Q: What does LDA give for MoIrSiGe (Pmm2)?
A: The theoretical band gap is 0.0 eV.

Q: What does HSE06@PBE give for SnSSe (I2_12_12_1, No. 24)?
A: The theoretical band gap is 2.4 eV.
Experiment gives SnSSe (alloy, P-3m1) a band gap of 1.59 eV (nanostructure, diffuse reflectance).

Q: What does GW (G0W0 from LDA) give for ScInN2 (P4/mmm, No. 123) (uniaxial strain ε = +1.5% along [001])?
A: The theoretical band gap is 1.3 eV.

Task: estimate the LDA result for Mg4SeTe3 (P3m1, No. 156) (+1% biaxial strain parallel to (0001)).
Answer: theoretical band gap 1.8 eV

Q: What does PBEsol give for zinc-blende gallium(III) nitride (+2.4% equibiaxial strain in (110), other strain components zero)?
A: The theoretical band gap is 1.3 eV.
Experiment gives unstrained GaN (zincblende, F-43m) a band gap of 3.3 eV (low temperature).

Q: What does PBE give for CdZn2Te3 (Cm) (Cm order with 39% unlike pairs)?
A: The theoretical band gap is 0.8 eV.

Q: What does GW (G0W0 from PBE) give for 4H-carborundum (P6_3mc, No. 186) (+2% biaxial strain parallel to (11-20))?
A: The theoretical band gap is 2.8 eV.
Experiment gives unstrained SiC (4H, P63mc) a band gap of 3.23 eV (indirect).

Q: What does PBE give for a two-dimensional (2D) nanosheet of indium(II) sulfide (same cell size and shape as InSe)?
A: The theoretical band gap is 1.8 eV.